Q: What does DFT-HSE06 give for Pd6TeS8 [Fm-3m, no. 225]?
A: The theoretical least direct gap is 0.44 eV.

Q: What does DFT-HSE06 give for ScRu2Sb [Fm-3m]?
A: The theoretical least direct gap is 0.23 eV.

Task: estimate the DFT-HSE06 result for RuScNOF6 [Aea2, no. 41].
Answer: theoretical least direct gap 3.21 eV

Q: What does DFT-HSE06 give for Cs2Tl2PtSn2Te9 [Fmmm]?
A: The theoretical least direct gap is 0.91 eV and the theoretical band gap with spin-orbit coupling is 0.52 eV.

Q: What does r2SCANh give for CdRb2SiTe2Se2 [Fmm2, no. 42]?
A: The theoretical least direct gap is 2.62 eV, the theoretical band gap with spin-orbit coupling is 2.42 eV, the density is 4.58 g/cm³ and the energy above competing phases is 37 meV/atom.

Q: What does PBE0 give for calcite LuBO3 [R-3c]?
A: The theoretical least direct gap is 8.01 eV, the density is 6.83 g/cm³ and the energy above competing phases is 18 meV/atom.
As measured, LuBO3 (phase not stated) has a density of 6.9 g/cm³.

Task: estimate the DFT-HSE06 result for LaVO4 [P21/c].
Answer: theoretical least direct gap 5.25 eV

Task: estimate the DFT-HSE06 result for Pb8S11 [C2, no. 5].
Answer: theoretical least direct gap 1.26 eV

Task: estimate the r2SCAN+U result for TiNiBi2O6 [R3, no. 146].
Answer: theoretical least direct gap 3.01 eV

Q: What does DFT-HSE06 give for BeB2CN4 [I-42m, no. 121]?
A: The theoretical least direct gap is 5.59 eV and the density is 3.47 g/cm³.

Task: estimate the DFT-HSE06 result for Ga2ZnGeN4 [I-42m, no. 121].
Answer: theoretical least direct gap 2.99 eV
Experimentally, Ga2ZnGeN4 (alloy, P63mc) has a band gap of 3.02 eV.

Q: What does DFT-HSE06 give for ordered FeSe1.5S0.5 [Pm, no. 6]?
A: The theoretical least direct gap is 1.99 eV.